Calculated properties

InPdSb (F4̄3m)
functional: r2SCAN+rVV10
magnetic moment: 0.00 μB/atom

Sb₂SnTe₃ (P3m1)
functional: r2SCAN+rVV10
rigidity modulus: 24 GPa
modulus of elasticity: 60 GPa

IrLiSn₂ (Cmcm)
functional: DFT-r2SCAN
equilibrium crystal shape (ECS) elongation: 1.05
flatness of the equilibrium crystal habit: 1.46
Wulff area fraction of the main facet family: 27.1 %
average surface energy of the equilibrium crystal shape: 0.83 J/m²
nanoparticle formation energy (size 5 nm): -0.210 eV/atom
equilibrium morphology sphericity: 0.92

BaMnO₆Te (P312), element: Mn
functional: PBEsol+U+V (U and V by linear response)
largest magnetic moment on any atom calculated with PBEsol+U+V: 2.79 μ_B

Ba₂LiNa₆ (C2/m)
functional: r2SCAN+rVV10
average volume per atom: 41.9 Å³ per atom

CoGe₁₅Se₈Te₈ (P1)
functional: DFT-r2SCAN
magnetic moment: 0.00 μB/atom

AlPt₂Zn (P4/mmm), (001) surface plane
functional: DFT-r2SCAN
surface formation energy: 1.43 J/m²

ZnHfN2 (Pna21)
functional: r2SCAN+rVV10
calculated density: 8.50 g/cm3
decomposition energy (negative if stable): 83 meV/atom
atomization energy per atom: 5.65 eV/atom

pyrochlore calcium pyroniobate
functional: DFT-HSE06
calculated direct band gap: 3.05 eV
calculated energy gap including spin-orbit interaction: 3.04 eV
calculated density: 4.45 g/cm3
decomposition energy (negative if stable): 39 meV/atom
measured: Ca2Nb2O7 (phase not stated): band gap 4.3 eV (powder), density 4.39 g/cm³

BaPb₃ (P6₃/mmc)
functional: DFT-r2SCAN
average volume per atom: 34.5 Å³ per atom

Heusler AlFe₂Ti
functional: DFT-r2SCAN
maximum atomic magnetic moment μ_max: 1.88 μ_B
magnetic polarization J: 0.27 T
modulus of the electron spin polarization P(EF): 67 %
energetic preference for ferromagnetism over the lowest-lying alternative ordering: 64 meV per magnetic atom
measured: AlFe2Ti (phase not stated): saturation moment per atom 0.0275 μB (4.2 K)

ErSiH (Cmcm), (001) surface
functional: DFT-r2SCAN
E_vac − EF: 3.52 eV

Al₂GaNi₅ (I4/mmm), (100) surface plane, non-spin-polarized
functional: DFT-r2SCAN
surface formation energy: 1.78 J/m²

HoRh2Sn (I4/mmm), (100) surface
functional: DFT-r2SCAN
E_vac − EF: 3.70 eV

AlCdGaTe₄ (I4̄)
functional: HSE06+D3
average volume per atom: 30.6 Å³ per atom

B₂FeIr₅Mg₂ (P4/mbm)
functional: DFT-r2SCAN
maximum atomic magnetic moment μ_max: 3.26 μ_B
magnetic polarization J: 0.00 T
modulus of the electron spin polarization P(EF): 0.00 %
energetic preference for ferromagnetism over the lowest-lying alternative ordering: -28 meV per magnetic atom

Ba₅InIr₄O₁₈ (P1)
functional: DFT-HSE06
calculated bandgap: 1.56 eV

Ag2GeS3 (Cmc21)
functional: r2SCAN, of the electrons alone, at long wavelengths
index of refraction: 2.682
optical birefringence: 0.154

Zn2GeSiN4 (P21)
functional: DFT-HSE06
calculated direct band gap: 4.13 eV

GaAl3As4 (I-42m), (102) surface
functional: DFT-r2SCAN
DFT-r2SCAN NH₃ adsorption energy: -1.65 eV

perovskite samarium scandium oxide
functional: DFT-r2SCAN
calculated density: 6.37 g/cm3
decomposition energy (negative if stable): -26 meV/atom

Ni₃Zn (I4/mmm), (001) surface plane
functional: DFT-r2SCAN
surface formation energy: 2.19 J/m²

magnesium thioaluminate (Fd3̄m)
functional: DFT-r2SCAN
average volume per atom: 18.8 Å³ per atom
measured: MgAl2S4 (Pnma): volume 19.10 Å³/atom (diffraction)

Cu₃Er₃Sb₄ (I4̄3d), temperature: 300, doping: 20
functional: scattering in proportion to the density of states in r2SCAN with spin-orbit coupling
Seebeck coefficient at 300 K and an electron concentration of 10²⁰ cm⁻³ with a scattering rate proportional to the density of states: -23 μV K⁻¹
Seebeck coefficient at 300 K and a hole concentration of 10²⁰ cm⁻³ (scattering rate proportional to the DOS): 128 μV K⁻¹